Computed values

compound	symmetry	case	theory	remark	result	lab value
tetragonal UNI	P4/nmm, no. 129	2D sheet, layer count 2	r2SCAN+D3(BJ)	doubtful	E_vac − EF 4.4 eV	-
orthorhombic TiIr₅	Cmmm, no. 65	neutral Ir-on-Ti antisite defect, Ir-rich case, periodic cell with 36 atoms	HSE06	doubtful: it includes the strain energy of another functional's geometry	energy of formation 0.3 eV	-
monoclinic In₅GaN₆	Cm, no. 8	neutral N monovacancy (site 1 of 6), 36-atom host supercell	r2SCAN+rVV10	-	computed width of the largest electronic gap close to EF 1.211 eV; computed energy gap between occupied and unoccupied states 0.000 eV	-
orthorhombic Y₂Pt₄NiGa₃	C222, no. 21	Cd substituting for Ga (8-fold site), site fraction 1/9	optB88-vdW	doubtful: it includes the strain energy of another functional's geometry	substitution energy E_sub 0.6 eV	-
TaVW4	P4/mmm	(110) surface, 4.4 Å film	PBEsol	-	density of states N(E) averaged over approximately EF ± 0.2 eV 1.259 states/eV per atom	-
monoclinic BaSr₂Mg₂As₄	C2/m, no. 12	-	vdW-DF3-opt2	doubtful: it includes the strain energy of another functional's geometry	ΔHf -1.0 eV per atom	-
hexagonal ScGaAlN₃	P6₃mc, no. 186	neutral Sc-on-Ga antisite defect, pure-element reservoirs, 36-atom supercell	r2SCAN+D3(BJ)	-	energy of formation -2.5 eV	-
tetragonal Gd₂CoAl₄Ge₂	I4/mmm, no. 139	-	PBEsol	-	length of lattice vector a 4.104 angstrom; lattice constant c 19.44 angstrom; ρ 6.358 g/cm3; mean NN distance 2.613 angstrom; separation of the closest pair of atoms 2.417 angstrom	a = 4.139, c = 19.543 Å (295 K, powder X-ray diffraction)
LiTaO3	Cmcm	Br substituting for O (next to 2 Li and 1 Ta), 1 in 18	revTPSS	doubtful: it includes the strain energy of another functional's geometry	substitution energy E_sub 3.7 eV	-
orthorhombic HfTi₂Ir₂PdZnIn₂	Amm2, no. 38	-	LDA	-	computed band gap Eg 0.0 eV	-
monoclinic CdSnAt₄	P2₁/m, no. 11	-	r2SCAN+rVV10	-	ρ 7.265 g/cm3; mean NN distance 3.131 angstrom; length of lattice vector a 7.751 angstrom; lattice constant b 4.433 angstrom; lattice constant c 14.47 angstrom; β (conventional cell) 100.1 deg	-
monoclinic Ca₃Ir₂Si₄	C2/m, no. 12	Sr substituting for Ca (8-fold site), site fraction 1/9	PET-OMAD-S (machine-learned potential)	-	substitution energy E_sub 0.0 eV	-
monoclinic Ga₆PAs₄Sb	Cm, no. 8	neutral As-on-Ga antisite defect (site 6 of 6), 36-atom host supercell	r2SCAN	-	computed width of the largest electronic gap close to EF 0.538 eV; computed energy gap between occupied and unoccupied states 0.538 eV	-
orthorhombic Cu₂GeSe₃	-	-	PBEsol	-	density of states N(E) averaged over approximately EF ± 0.4 eV 0.198 states/eV per atom	-
tetragonal Al₂GeS	I4̄2d, no. 122	(110) facet, 9.9 Å thick	rSCAN	doubtful: it includes the strain energy of another functional's geometry	E_surf 0.8 J m-2	-
rhombohedral La₃Y₅S₈	R3̄m, no. 166	Te substituting for S (next to 2 La and 4 Y), site fraction 1/16	HISS	-	density of states N(E) averaged over approximately EF ± 0.4 eV 0.358 states/eV per atom	-
monoclinic Li₂RaGeTe₃Se	Cm, no. 8	-	HSE06	-	mean separation ⟨d⟩ between selenium and its 3 closest neighbors 2.562 angstrom; mean separation ⟨d⟩ between tellurium and its 3 closest neighbors 2.779 angstrom	-
ScGeO	-	(100) film, about 7 Å thick (on the ordered crystal's own axes), with Lu for the outermost Sc	PBEsol	-	density of states N(E) averaged over approximately EF ± 0.2 eV 0.376 states/eV per atom	-
Sn3SiO8	P-4m2	-	PBEsol	-	ΔHf -1.6 eV per atom	-
tetragonal Cu₃AsSe₄	I4̄2m, no. 121	Nb substituting for Cu (site 2 of 2), site fraction 1/15	PBEsol	-	density of states N(E) averaged over approximately EF ± 0.4 eV 0.380 states/eV per atom	-
rhombohedral Ti₂V₂W₃	R3̄m, no. 166	-	PBEsol	-	atomic volume 15 Å³ per atom	-
monoclinic ZrCu₆Ga₆	C2/m, no. 12	neutral Ga monovacancy (site 3 of 3), 26-atom host supercell	r2SCAN	-	largest host-atom relaxation distance 0.175 angstrom	-
trigonal SrPtTeO₆	P312, no. 149	(112̄0) facet, 10.5 Å thick	HSE06	-	E_surf 1.6 J m-2	-
Nb2Rh3Zn	P4/mmm	-	r2SCAN	-	length of lattice vector a 2.902 angstrom; lattice constant c 10.62 angstrom; ρ 10.40 g/cm3; mean NN distance 2.680 angstrom; separation of the closest pair of atoms 2.610 angstrom	-